Task: estimate the PET-OMAD-S (machine-learned potential) result for CaTl2Te4 (Cccm) (remark: without LO-TO splitting).
Answer: highest optical phonon frequency at Γ 169 cm^-1

Task: estimate the hybrid DFT (HSE06) result for CdCuAgSiSe4 (#82) (with the lattice vectors of AgCuCdGeSe4).
Answer: calculated lowest direct bandgap 1.283 eV

Q: What does DFT (r2SCAN) give for Cd3BeS2Te2 (#160) (remark: without LO-TO splitting)?
A: The highest optical phonon frequency at Γ is 575 cm^-1.

Q: What does PET-MAD-S 1.6 (machine-learned potential) give for SnHgMg2 (#225)?
A: The bulk modulus B is 50 GPa.

Q: What does DFT (PBEsol) give for ordered In0.5Al0.5P0.25Sb0.75 (#156) (remark: without LO-TO splitting)?
A: The highest optical phonon frequency at Γ is 405 cm^-1.

Q: What does rMS-RPBEl give for LiTi3 (#123)?
A: The density of states within about 0.2 eV of the Fermi energy is 1.304 states/eV per atom and the mean Fermi speed is 1.707 10⁵ m/s.

Q: What does MACE-MPA-0 (machine-learned potential) give for Nb5Ti (#65) (pressure: 7.5 GPa)?
A: The volume per atom is 17.2 Å³/atom.

Task: estimate the DFT (r2SCAN) result for GaFe2Zr2 (#12).
Answer: density of states within about 0.4 eV of the Fermi energy 0.737 states/eV per atom and highest zone-center phonon frequency of the computed cell 325.9 cm^-1

Task: estimate the DFT (r2SCAN) result for ordered In0.5Ga0.25Al0.25Se (#5) ((001) in-plane biaxial strain of +4.5%).
Answer: cell length a 10.35 Å and b lattice parameter 9.053 Å

Q: What does MACE-MPA-0+D3(BJ) (machine-learned potential) give for cubic perovskite strontium metasilicate (under uniaxial strain of +1.5% in the [110] direction)?
A: The volume per atom is 10.0 Å³/atom.
When unstrained SrSiO3 (C2/c) is measured, the volume is 14.87 Å³/atom (293 K, diffraction).

Q: What does DFT (PBEsol) give for In3V2HfTi6 (#65)?
A: The lowest Γ-point phonon frequency excluding acoustic modes (imaginary reported as negative) is -39.38 cm^-1.

Q: What does SOGGA give for chalcopyrite CdGeAs2 (I-42d) (+3.6% shear strain between [001] and [110])?
A: The lowest Γ-point phonon frequency excluding acoustic modes (imaginary reported as negative) is 38.17 cm^-1.

Task: estimate the PET-OMAD-S (machine-learned potential) result for ordered Hg0.5Zn0.5Se0.75Te0.25 (#8).
Answer: volume per atom 26.8 Å³/atom

Task: estimate the rev-vdW-DF2 result for Ag2ScF5 (Immm).
Answer: volume per atom 14.6 Å³/atom

Q: What does DFT (LDA) give for Bi2Ca3Ba2O2 (#115)?
A: The volume per atom is 26.9 Å³/atom.

Task: estimate the vdW-DF3-opt1 result for ordered HfS0.5Se0.5Te (#44).
Answer: E_f -0.98 eV per atom

Task: estimate the DFT (PBEsol) result for PtCo3GeSi3 (#146) (with the lattice vectors of Co3NiGeSi3).
Answer: density of states within about 0.2 eV of the Fermi energy 0.423 states/eV per atom

Q: What does r2SCAN+rVV10 give for NiRhCa (#74)?
A: The density of states within about 0.2 eV of the Fermi energy is 0.685 states/eV per atom.

Q: What does DFT (PBEsol) give for GaAlSe5 (#82) (remark: doubtful)?
A: The reciprocal of the direction-averaged inverse hole effective mass is 0.557 mₑ.

Task: estimate the HSEsol+SOC result for La2AgAuIn2Ga4 (C2) (-0.8% biaxial strain in the (001) plane).
Answer: density of states within about 0.2 eV of the Fermi energy 0.250 states/eV per atom

Task: estimate the rev-vdW-DF2 result for GeSSe (#11).
Answer: density of states within about 0.2 eV of the Fermi energy 0.148 states/eV per atom, shear modulus (VRH average) 20.54 GPa, polycrystalline Young's modulus (Hill) 52.07 GPa and Hill-averaged Poisson ratio 0.268

Task: estimate the DFT (PBEsol) result for AlCdInSc (#47).
Answer: calculated energy gap 0.00 eV

Task: estimate the DFT (PBEsol) result for Fe3Ru3ZrHf2Si3 (#44) (remark: doubtful: the gap is so narrow that the bands may be inverted).
Answer: reciprocal of the direction-averaged inverse hole effective mass 0.189 mₑ

Task: estimate the DFT (PBEsol) result for InAgHf (#194).
Answer: density of states within about 0.2 eV of the Fermi energy 0.689 states/eV per atom, shear modulus (VRH average) 53.44 GPa, polycrystalline Young's modulus (Hill) 138.9 GPa, C11 198.6 GPa, C12 94.11 GPa and C13 68.79 GPa